Calculated properties

HSE06 gives the N_O defect in AuO (I4₁/a) (1 out of 16) a computed widest gap near the Fermi level of 1.290 eV, a computed gap between filled and empty levels of 1.290 eV, a net spin moment of the cell of 1 μB and a largest spin moment on one atom of 0.659 μB.
HISS gives La2Sn2O7 (Fd-3m) a computed widest gap near the Fermi level of 5.595 eV and a computed gap between filled and empty levels of 5.595 eV. Measurements on it find a band gap of 4.3 eV (pyrochlore).
HSE06 predicts that the Co_Ca defect in scheelite-type CaMoO₄ (I4₁/a) (25% Co-doped) has a computed widest gap near the Fermi level of 4.505 eV, a computed gap between filled and empty levels of 4.505 eV, a net spin moment of the cell of 3 μB and a largest spin moment on one atom of 2.702 μB. As measured, undoped CaMoO4 (I41/a) has a band gap of 3.87 eV (powder, optical band gap).
HSE06 gives the Cr_Al defect in rhombohedral BiAlO₃ (1 out of 8) a computed widest gap near the Fermi level of 3.869 eV, a computed gap between filled and empty levels of 3.869 eV, a net spin moment of the cell of 3 μB and a largest spin moment on one atom of 2.556 μB.
HSE06 predicts that the Na_Ti defect in baddeleyite-type TiO₂ (1 out of 8) (remark: doubtful) has a computed widest gap near the Fermi level of 1.607 eV. When undoped TiO2 (phase not stated) is measured, the band gap is 3.03 eV (0 K, direct).
optB86b-vdW predicts that the I_Br defect in Cs₂PoCl₂Br₄ (I4/mmm) (1 out of 16) has a computed widest gap near the Fermi level of 2.608 eV and a computed gap between filled and empty levels of 2.608 eV.
HSE06 gives LuNbN₂ (P6₃/mmc) a computed widest gap near the Fermi level of 0.673 eV and a computed gap between filled and empty levels of 0.673 eV.
DD-r²SCANH gives a neutral Rb vacancy in Rb2VMnF6 (Fm-3m) (30-atom cell) a computed widest gap near the Fermi level of 3.469 eV, a computed gap between filled and empty levels of 0.000 eV, a net spin moment of the cell of 7 μB and a largest spin moment on one atom of 4.682 μB.
r2SCAN gives the Cu_Ag defect in Ag₂ZnSnS₄ (I4̄2m) (1 out of 8) a computed widest gap near the Fermi level of 0.510 eV and a computed gap between filled and empty levels of 0.510 eV.
HSE06 predicts that the Ge_In defect (site 4 of 8) in ordered InP₀.₇₅As₀.₂₅ (P3m1) (1 out of 24) has a computed widest gap near the Fermi level of 0.447 eV and a computed gap between filled and empty levels of 0.000 eV.
r²SCANh gives the Se_Hg defect in cinnabar (HgS) (1 out of 12) a computed widest gap near the Fermi level of 1.839 eV and a computed gap between filled and empty levels of 1.839 eV. In experiments on undoped HgS (hexagonal, P3121), the band gap is 2.0 eV (300 K).
PBE0 predicts that the Pb_Cd defect (site 2 of 2) in MgCd₂Te₃ (Cc) (1 out of 12) has a computed widest gap near the Fermi level of 2.286 eV and a computed gap between filled and empty levels of 2.286 eV.
HISS predicts that a neutral Br-on-Cl antisite in a sheet of ZrBrCl (36-atom cell) has a computed widest gap near the Fermi level of 1.206 eV and a computed gap between filled and empty levels of 1.206 eV.
PBEsol gives Cd4HgS2Se3 (P1) a computed widest gap near the Fermi level of 0.302 eV and a computed gap between filled and empty levels of 0.302 eV.
DSH gives N substituting for S (site 3 of 4) in TiSn3S8 (P-3m1) (1 in 24) a computed widest gap near the Fermi level of 1.668 eV, a computed gap between filled and empty levels of 1.668 eV, a net spin moment of the cell of 1 μB and a largest spin moment on one atom of 0.645 μB.
M08-SO gives HgZn₅Se₃Te₃ (P3m1) a computed widest gap near the Fermi level of 2.863 eV and a computed gap between filled and empty levels of 2.863 eV.